lithium calcium aluminium fluoride (LiCaAlF₆) (space group P3̄1c, #163), temperature: 300 / r2SCAN / τ_4ph⁻¹/τ_tot⁻¹ for heat-carrying modes (r2SCAN-BTE, T = 300 K): 8 % / phonon MFP at 50% of cumulative κ_L at 300 K from the Boltzmann transport equation with r2SCAN: 23.5 nm
BaMg2P2 (space group P-3m1) / r2SCAN+rVV10 / net magnetic moment μ: 0.0 μ_B/atom
diberyllium boride (Be₂B) (space group P4/nmm, #129) / r2SCAN / volume per atom: 8 Å^3/atom [measured: Be2B (Fm-3m): volume = 8.49 Å³/atom (diffraction)]
Y₂PS (space group R3̄m, #166) / r2SCAN / theoretical band gap: 0.0 eV
ZnBe₃Te₄ (space group I4̄2m, #121) / r2SCAN / volume per atom: 24 Å^3/atom
Tl₃TaO₄ (space group P6₃, #173) / DD-r2SCANH with spin-orbit coupling / DD-r2SCANH minimum direct gap minus fundamental gap: 0.33 eV
PdZnAs (space group F4̄3m, #216) / r2SCAN / net magnetic moment μ: 0.0 μ_B/atom
Y2MgPd2 (space group P4/mbm) / r2SCAN / calculated density: 6.19 g/cm3 / decomposition energy (negative if stable): 2 meV/atom / cohesive energy: 4.41 eV/atom / electronic density of states at the Fermi level N(E_F): 0.70 per eV per atom
Ga₂BAs₃O₁₂ (space group C2, #5) / DD-RSH-CAM with spin-orbit coupling / theoretical band gap: 8.9 eV
rubidium germanium triiodide (RbGeI₃) (space group R3c, #161) / DD-RSH-CAM with spin-orbit coupling / theoretical band gap: 2.2 eV
Tl₄PbI₆ (space group P4/mnc, #128) / r2SCAN+rVV10 / volume per atom: 38 Å^3/atom [measured: Tl4PbI6 (Pbam): volume = 39.36 Å³/atom (diffraction)]
Au₅Sn (space group R32, #155) / PBE / calculated density: 16.14 g/cm3 / decomposition energy (negative if stable): 16 meV/atom / cohesive energy: 3.11 eV/atom / electronic density of states at the Fermi level N(E_F): 0.30 per eV per atom [measured: density = 16300 kg/m³ (ζ')]